First-principles data

| compound | symmetry | case | measured | functional | result |
|---|---|---|---|---|---|
| orthorhombic NiGe | No. 62 | - | a = 5.381, b = 3.428, c = 5.811 Å (on the paper's own axes) | PBEsol | unit cell dimension a 5.315 Å; lattice parameter b 3.439 Å; unit-cell parameter c 5.730 Å; volumetric mass density 8.329 g cm⁻³; mean NN distance 2.322 Å; minimum distance from Ni to its nearest neighbors 2.322 Å |
| Co6HfGe6 | No. 191 | biaxially strained by +1.2% in the (0001) plane | - | PBEsol | unit cell dimension a 5.039 Å; unit-cell parameter c 7.637 Å; volumetric mass density 9.571 g cm⁻³; mean NN distance 2.421 Å; minimum distance from Hf to its nearest neighbors 2.594 Å; maximum first-shell Hf–neighbour separation r_max 3.158 Å |
| Co11Rh | No. 25 | under 20 GPa pressure | - | PBEsol | unit cell dimension a 2.435 Å; lattice parameter b 11.69 Å; unit-cell parameter c 4.194 Å; volumetric mass density 10.45 g cm⁻³; mean NN distance 2.373 Å; minimum distance from Co to its nearest neighbors 2.352 Å |
| Li2NaKSe2 | No. 99 | - | - | PBE | unit cell dimension a 4.369 Å; unit-cell parameter c 7.196 Å; volumetric mass density 2.828 g cm⁻³; mean NN distance 2.809 Å; minimum distance from Na to its nearest neighbors 3.194 Å; maximum first-shell Na–neighbour separation r_max 3.880 Å |
| L10 FeNi | No. 123 | biaxially strained by -1.5% in the (001) plane | unstrained FeNi (tetrataenite, P4/mmm): a = 2.533, c = 3.582 Å (X-ray diffraction), density 8.275 g/cm³ (calculated from cell) | PBEsol | unit cell dimension a 2.429 Å; unit-cell parameter c 3.584 Å; volumetric mass density 8.990 g cm⁻³; mean NN distance 2.429 Å; minimum distance from Ni to its nearest neighbors 2.429 Å; maximum first-shell Ni–neighbour separation r_max 2.483 Å |
| HfSe2 | - | sheet | - | PBE | unit cell dimension a 3.773 Å; mean NN distance 2.689 Å; distance between the outermost atomic planes 3.152 Å |
| PbGe | No. 194 | under 4.5 GPa pressure | - | PBE | unit cell dimension a 3.874 Å; volumetric mass density 9.322 g cm⁻³; mean NN distance 2.946 Å; shortest interatomic distance involving Pb 2.946 Å |
| zinc-blende BN | - | - | a = 3.616 Å (cubic, 300 K), density 3.48 g/cm³ (cubic, zincblende, theoretical density) | PBE | unit cell dimension a 3.626 Å; volumetric mass density 3.459 g cm⁻³; mean NN distance 1.570 Å; minimum distance from B to its nearest neighbors 1.570 Å; maximum first-shell B–neighbour separation r_max 1.570 Å |
| LuSiGeNbO8 | No. 119 | under 8 GPa pressure | - | PBE | unit cell dimension a 6.642 Å; unit-cell parameter c 6.069 Å; volumetric mass density 6.159 g cm⁻³; mean NN distance 1.757 Å; minimum distance from Si to its nearest neighbors 1.628 Å; maximum first-shell Si–neighbour separation r_max 1.628 Å |
| Zr5HfN6 | No. 187 | - | - | r²SCAN | unit cell dimension a 3.177 Å; unit-cell parameter c 16.44 Å; volumetric mass density 8.303 g cm⁻³; mean NN distance 2.285 Å |
| Zn2HgS3 | No. 156 | biaxially strained by -0.5% in the (0001) plane | - | r²SCAN | unit cell dimension a 3.889 Å; unit-cell parameter c 19.66 Å; volumetric mass density 5.515 g cm⁻³; mean NN distance 2.374 Å; minimum distance from S to its nearest neighbors 2.315 Å; maximum first-shell S–neighbour separation r_max 2.529 Å |
| SnSi3CGe3 | No. 8 | uniaxial [100] strain of -1% | - | PBEsol | unit cell dimension a 7.586 Å; lattice parameter b 7.600 Å; unit-cell parameter c 6.483 Å; volumetric mass density 4.686 g cm⁻³; mean NN distance 2.134 Å; minimum distance from Sn to its nearest neighbors 2.245 Å |
| YGa2Al3N6 | P3m1 | - | - | PBE | unit cell dimension a 3.252 Å; unit-cell parameter c 15.93 Å; volumetric mass density 4.476 g cm⁻³; mean NN distance 1.951 Å; minimum distance from Ga to its nearest neighbors 1.982 Å; maximum first-shell Ga–neighbour separation r_max 1.990 Å |
| AlPO4 | No. 82 | biaxially strained by +2% in the (001) plane | unstrained AlPO4 (I-4): a = 4.85, c = 6.6 Å (diffraction); unstrained AlPO4 (berlinite, P3121): density 2.56 g/cm³ | r²SCAN | unit cell dimension a 5.097 Å; unit-cell parameter c 7.323 Å; volumetric mass density 2.129 g cm⁻³; mean NN distance 1.562 Å; minimum distance from O to its nearest neighbors 1.527 Å; maximum first-shell O–neighbour separation r_max 1.527 Å |
| ordered MoSe0.5Te1.5 | No. 44 | biaxially strained by +1% in the (010) plane | - | rev-vdW-DF2 | unit cell dimension a 3.520 Å; lattice parameter b 27.83 Å; unit-cell parameter c 6.086 Å; volumetric mass density 7.282 g cm⁻³; mean NN distance 2.680 Å; minimum distance from Te to its nearest neighbors 2.729 Å |
| Ba2SiN2Cl2 | C2/m | at 2 GPa | - | PBE | unit cell dimension a 11.04 Å; lattice parameter b 4.432 Å; unit-cell parameter c 7.508 Å; volumetric mass density 3.715 g cm⁻³; mean NN distance 2.357 Å |